Compound	Space group	Case	Theory	Remark	Result	observed
Cu2LaO4Y	P-3m1, #164	-	GAM	-	volume 17 Å³ per atom	-
AuBiSr	P63/mmc, #194	-	TPSS	-	calculated band gap 0.0 eV	-
CoPt5	P4/mmm	on the lattice of CoAu5	DFT (PBEsol)	-	calculated band gap 0.0 eV	-
copper molybdate	P4/nbm, #125	-	MS-PBEl	doubtful: it includes the strain energy of another functional's geometry	formation energy -1.1 eV per atom	CuMoO4 (P-1): formation enthalpy = -225 kcal/mol (298 K)
magnesium orthogermanate	I-42d, #122	-	HSE06+BSE	-	refractive index at 589 nm with excitons 1.782	Mg2GeO4 (Fd-3m): refractive index = 1.769 (powder, at 589 nm, grain immersion in white light)
BaPd2Sb2	I4/mmm, #139	+3.6% strain along the [100] axis, no transverse cell relaxation	DFT (PBEsol)	-	density of states within about 0.2 eV of the Fermi level 0.424 states/eV per atom; energy relative to the unstrained cell 12.04 meV/atom; uniaxial stress, positive in tension 4.306 GPa	-
As2GaIn3Sb2	Pmm2, #25	+3% equibiaxial strain in (001)	M05	-	calculated smallest direct gap 0.790 eV	-
C7H6N4Se	P-1	-	r2SCAN+D3(BJ)	-	volume 11 Å³ per atom	-
Br5Lu2	P21/m, #11	[010] axis strained uniaxially by +1.5%	rVV10	-	volume 29 Å³ per atom	-
Au4Cu2Li3	C2/m, #12	-	HSE06 hybrid DFT	-	calculated band gap 0.0 eV	-
Ag2AuSn4	C2/m	-	r2SCAN meta-GGA	-	density of states within about 0.2 eV of the Fermi level 0.412 states/eV per atom; shear modulus (Hill average) 15.94 GPa; Young's modulus (Hill average) 44.23 GPa; Poisson's ratio (Hill average) 0.387; longitudinal speed of sound in a polycrystal 3.154 km/s; transverse speed of sound in a polycrystal 1.352 km/s	-
Co2Ga3InY4	Cm, #8	[010] axis strained uniaxially by +3%	DFT (PBEsol)	-	volume 20 Å³ per atom	-